{"compound": "TlRb₃Si₂Se₆", "space_group": "No. 1", "method": "PBEsol", "mean atomic volume [Å³ per atom]": 32}
{"compound": "Mg₄RbSb₃", "space_group": "No. 123", "method": "PET-OMat-S (machine-learned potential)", "mean atomic volume [Å³ per atom]": 32}
{"compound": "Al₇ZnBa₂", "space_group": "No. 115", "method": "revTPSS", "mean atomic volume [Å³ per atom]": 23}
{"compound": "ordered ReSTe₀.₅Se₀.₅", "space_group": "No. 44", "method": "WC", "mean atomic volume [Å³ per atom]": 20}
{"compound": "Mg₃BeS₄", "space_group": "No. 215", "method": "PET-OMat-S+D3(BJ) (machine-learned potential)", "mean atomic volume [Å³ per atom]": 20}
{"compound": "Rh₃Ir₅", "space_group": "No. 123", "method": "r2SCAN", "mean atomic volume [Å³ per atom]": 14}
{"compound": "PbSiO₃", "space_group": "No. 221", "system": "(001)-plane biaxial strain: -3%", "experimental value": "unstrained PbSiO3 (P2/c): volume = 14.79 Å³/atom (diffraction)", "method": "PET-OMat-S (machine-learned potential)", "mean atomic volume [Å³ per atom]": 10}
{"compound": "Nb₂ZrN", "space_group": "No. 129", "method": "TM", "mean atomic volume [Å³ per atom]": 15}
{"compound": "CuY₃", "space_group": "No. 123", "method": "r2SCAN", "mean atomic volume [Å³ per atom]": 27}
{"compound": "FeCe₂KO₆", "space_group": "No. 148", "method": "PBEsol", "remark": "doubtful", "mean atomic volume [Å³ per atom]": 15}
{"compound": "RbCl₃", "space_group": "No. 166", "method": "MACE-MPA-0+D3(BJ) (machine-learned potential)", "mean atomic volume [Å³ per atom]": 44}
{"compound": "PbGaAlSe4", "space_group": "P4/nbm", "method": "PBEsol", "mean atomic volume [Å³ per atom]": 26}